CuLiK₂F₆ (Fm3̄m) by HSE06 → largest atom-resolved magnetic moment 1.29 μB, saturation magnetic polarisation Js 0.00 T, lowest energy among non-FM spin configurations, referenced to FM -2 meV per magnetic atom
FeNi₂LiO₄ (Cmmm) by r²SCAN+U → largest atom-resolved magnetic moment 4.00 μB, saturation magnetic polarisation Js 0.80 T, lowest energy among non-FM spin configurations, referenced to FM -66 meV per magnetic atom
Al₄Co₂Li (P4/mmm) by r2SCAN → largest atom-resolved magnetic moment 0.78 μB, saturation magnetic polarisation Js 0.00 T, unsigned degree of spin polarisation at EF 0.0 %, lowest energy among non-FM spin configurations, referenced to FM -20.3 meV per magnetic atom
FeTlS₂ (C2/m) by r2SCAN → largest atom-resolved magnetic moment 3.18 μB, saturation magnetic polarisation Js 0.00 T, lowest energy among non-FM spin configurations, referenced to FM -567 meV per magnetic atom; vs observed: ordered moment 1.85 μB (for Fe, moment perpendicular to chain)
BaTi2Se4 (P2/m) by PBEsol (remark: the magnetic order is undecided) → largest atom-resolved magnetic moment 0.26 μB, saturation magnetic polarisation Js 0.03 T, unsigned degree of spin polarisation at EF 28 %, lowest energy among non-FM spin configurations, referenced to FM 3 meV per magnetic atom
Ba3RuN3 (P63/m) by r²SCAN+rVV10 → largest atom-resolved magnetic moment 0.64 μB, saturation magnetic polarisation Js 0.00 T, unsigned degree of spin polarisation at EF 0.0 %, lowest energy among non-FM spin configurations, referenced to FM -53 meV per magnetic atom
Fe₂MnB₄ (Immm) by r2SCAN → largest atom-resolved magnetic moment 2.41 μB, saturation magnetic polarisation Js 0.00 T, unsigned degree of spin polarisation at EF 0.0 %, lowest energy among non-FM spin configurations, referenced to FM -34 meV per magnetic atom
VCo (Pm-3m) by r2SCAN → largest atom-resolved magnetic moment 1.56 μB, saturation magnetic polarisation Js 0.95 T, unsigned degree of spin polarisation at EF 63 %, lowest energy among non-FM spin configurations, referenced to FM 77 meV per magnetic atom
La2MnPdO6 (R-3) by r2SCAN → largest atom-resolved magnetic moment 2.77 μB, saturation magnetic polarisation Js 0.47 T, lowest energy among non-FM spin configurations, referenced to FM 2 meV per magnetic atom
GaFe₃C (R3̄m) by r2SCAN → largest atom-resolved magnetic moment 2.29 μB, saturation magnetic polarisation Js 0.00 T, unsigned degree of spin polarisation at EF 0.0 %, lowest energy among non-FM spin configurations, referenced to FM -117 meV per magnetic atom
SnHg₂K₂Sb (P6̄m2) by r2SCAN (remark: the magnetic order is undecided) → largest atom-resolved magnetic moment 0.14 μB, saturation magnetic polarisation Js 0.03 T, unsigned degree of spin polarisation at EF 56 %, lowest energy among non-FM spin configurations, referenced to FM 0.0 meV per magnetic atom
Mn₂MgAs₂ (P3̄m1) by r²SCAN+rVV10 → largest atom-resolved magnetic moment 3.97 μB, saturation magnetic polarisation Js 0.00 T, lowest energy among non-FM spin configurations, referenced to FM -355.1 meV per magnetic atom
C9H (C2/m) by r2SCAN (remark: the magnetic order is undecided) → largest atom-resolved magnetic moment 0.12 μB, saturation magnetic polarisation Js 0.02 T, unsigned degree of spin polarisation at EF 6 %, lowest energy among non-FM spin configurations, referenced to FM 55 meV per magnetic atom
RbBaNi2H6 (Fm-3m) by r2SCAN → largest atom-resolved magnetic moment 0.91 μB, saturation magnetic polarisation Js 0.00 T, unsigned degree of spin polarisation at EF 0.0 %, lowest energy among non-FM spin configurations, referenced to FM -156 meV per magnetic atom
Ti₂CoBaO₆ (Pmmm) by r²SCAN+U → largest atom-resolved magnetic moment 2.50 μB, saturation magnetic polarisation Js 0.00 T, lowest energy among non-FM spin configurations, referenced to FM -61 meV per magnetic atom
CoReC (P6₃mc) by r2SCAN → largest atom-resolved magnetic moment 1.71 μB, saturation magnetic polarisation Js 0.67 T, unsigned degree of spin polarisation at EF 7 %, lowest energy among non-FM spin configurations, referenced to FM 34 meV per magnetic atom
TiCrH3 (R3m) by r2SCAN → largest atom-resolved magnetic moment 2.58 μB, saturation magnetic polarisation Js 0.00 T, unsigned degree of spin polarisation at EF 0.0 %, lowest energy among non-FM spin configurations, referenced to FM -230.8 meV per magnetic atom
Ti₂S₃ (R3m) by vdW-DF3-opt2 (remark: the magnetic order is undecided) → largest atom-resolved magnetic moment 0.44 μB, saturation magnetic polarisation Js 0.17 T, unsigned degree of spin polarisation at EF 46 %, lowest energy among non-FM spin configurations, referenced to FM 0.0 meV per magnetic atom
ReGdH₄ (Cmcm) by r2SCAN → largest atom-resolved magnetic moment 6.88 μB, saturation magnetic polarisation Js 0.00 T, lowest energy among non-FM spin configurations, referenced to FM -2 meV per magnetic atom
CdPb₂AgO₆ (Cmmm) by r2SCAN → largest atom-resolved magnetic moment 0.25 μB, saturation magnetic polarisation Js 0.00 T, unsigned degree of spin polarisation at EF 0.0 %, lowest energy among non-FM spin configurations, referenced to FM -13 meV per magnetic atom
MnKOBr₂ (P4/mbm) by r²SCAN+rVV10 → largest atom-resolved magnetic moment 3.02 μB, saturation magnetic polarisation Js 0.00 T, lowest energy among non-FM spin configurations, referenced to FM -154 meV per magnetic atom
NiSeI (Pmmn) by r²SCAN+rVV10 → largest atom-resolved magnetic moment 0.48 μB, saturation magnetic polarisation Js 0.00 T, unsigned degree of spin polarisation at EF 0.0 %, lowest energy among non-FM spin configurations, referenced to FM -8 meV per magnetic atom
2H-FeCuO₂ by r²SCAN+U → largest atom-resolved magnetic moment 4.00 μB, saturation magnetic polarisation Js 0.00 T; vs observed: FeCuO2 (delafossite, rhombohedral, R-3m): saturation moment per atom 1.25 μB (powder, in a saturating field, 8 K, pulsed-field magnetization); FeCuO2 (R-3m): ordered moment 4.4 μB (for Fe, by neutron diffraction)
NaEuCl4 (P-1) by r²SCAN+rVV10 (remark: the magnetic order is undecided) → largest atom-resolved magnetic moment 6.16 μB, saturation magnetic polarisation Js 0.46 T, lowest energy among non-FM spin configurations, referenced to FM 0.0 meV per magnetic atom